Task: estimate the DFT (LDA) result for LiTaO₃ (lithium tantalate) (P2₁/c).
Answer: theoretical lowest direct band-gap energy E_dir 3.935 eV
Experiment gives LiTaO3 (R3c) a smallest direct gap of 4.9 eV (298 K).

Q: What does RPBE give for K₂TaCl₆ (potassium hexachlorotantalate(IV)) (Fm3̄m) (under 0.5 GPa)?
A: The theoretical energy gap is 0.00 eV.

Q: What does PBE+D3(BJ) give for monoclinic indium germanate (+0.5% uniaxial strain parallel to [001])?
A: The average volume per atom is 13.4 Å³ per atom.
Experiment gives unstrained In2Ge2O7 (C2/m) a volume of 12.73 Å³/atom (300 K, diffraction).

Task: estimate the PBE+U result for Na₃AgFeO₃ (Cc).
Answer: net spin moment 0.50 Bohr magnetons per atom

Task: estimate the DFT-PBE result for PtSTe (P6̄m2).
Answer: D(E) averaged from about 0.2 eV below to about 0.2 eV above EF 0.560 states/eV per atom

Q: What does DFT (LDA) give for PbSi₂C₂Sn (P3m1) (under uniaxial strain of -3.6% in the [0001] direction, other dimensions fixed)?
A: The theoretical energy gap is 0.00 eV.

Task: estimate the MACE-MPA-0 (machine-learned potential) result for FeMoPBi (P3m1).
Answer: lowest ω_opt(Γ) (< 0 if imaginary) 76.86 cm⁻¹

Q: What does mBJ give for CuAu-ordered Ga2SbAs (P-4m2)?
A: The theoretical lowest direct band-gap energy E_dir is 0.740 eV.
Experimentally, GaAs0.5Sb0.5 (alloy, F-43m) has a band gap of 0.81 eV.

Q: What does DFT-PBEsol give for Pb2SeTe (R-3m)?
A: The bulk elastic modulus is 49 GPa.

Task: estimate the optB88-vdW result for TiSi₂C₂Sn (Imm2) (remark: doubtful: it includes the strain energy of another functional's geometry).
Answer: heat of formation 0.21 eV/atom

Task: estimate the DFT-PBE result for HfGe₃O₈ (P2/m).
Answer: mean distance between the germanium site and the 6 closest atoms 1.935 angstrom

Task: estimate the DFT-r2SCAN result for Bh-ordered CoPt.
Answer: net spin moment 1.15 Bohr magnetons per atom
Measurements on CoPt (tetragonal, P4/mmm) find a saturation moment per atom of 1.18 μB.